[mTASK] B9 Ba1 Li1 O15 (space group R-3c, rhombohedral), r2SCAN-optimized structure: calculated electronic band gap = 9.66 eV
[OFR2] W: B0 = 327 GPa; vs measured: bulk modulus = 310.6 GPa (bcc, 298 K)
[rev-vdW-DF2] Cl4 Ti1 (space group P2_1/c, monoclinic): volume per atom = 29.4 A^3/atom; vs measured: volume = 29.62 Å³/atom (150 K, diffraction)
[rVV10] HT-LiCoO2: G_iso = 84.0 GPa, isotropic Young's modulus = 212 GPa, isotropic transverse contraction ratio = 0.260, elastic stiffness constant C11 = 342 GPa, elastic stiffness constant C12 = 99.0 GPa, elastic stiffness constant C13 = 65.9 GPa; vs measured: shear modulus = 80 GPa (pulse-echo ultrasound), Young's modulus = 198 GPa (pulse-echo ultrasound), Poisson's ratio = 0.24 (pulse-echo ultrasound)
[RPBE] Cl4 Ta1 (space group C2/m, monoclinic): heat of formation = -1.30 eV per atom; vs measured: formation enthalpy = -705 kJ/mol (monoclinic, 298 K)
[DFT-PBEsol] cubic NiCr2O4: net magnetic moment μ = 0.14 μB per atom; vs measured: saturation moment per atom = 0.0471 μB (spinel, 4 K)
[OFR2] Fe1 Ga3 (space group P4_2/mnm, tetragonal): calculated minimum direct band gap = 0.77 eV
[r2SCANh] Fe2GeO4 (space group Fd-3m): calculated electronic band gap = 1.46 eV; vs measured: optical gap = 2.3 eV (spinel, single crystal, approximate, optical absorption edge)
[G0W0 and the Wannier-Mott model, for the lowest exciton, which may be dark or indirect] In1 Na1 Se2 (space group R-3m, rhombohedral), r2SCAN-optimized structure (remark: estimated for the indirect exciton, with the direct one at 2.38 eV, and with the binding by the Wannier–Mott model): calculated optical bandgap (Eg^opt) = 2.20 eV
[optB88-vdW] spinel MgCr2O4: calculated minimum direct band gap = 1.82 eV; vs measured: MgCr2O4 (Fd-3m): optical gap = 1.95 eV (nanostructure, diffuse reflectance)
[revPBE+D3] C14 Laves phase TiCr2: Ti spin moment = 0.00 Bohr magnetons, Cr spin moment = 0.00 Bohr magnetons
[hybrid DFT (HSE06)] Hg1 In2 Te4 (space group I-42m, tetragonal): unit-cell parameter a = 6.253 Å, c = 12.837 Å; vs measured: a = 6.186, c = 12.37 Å (defect stannite)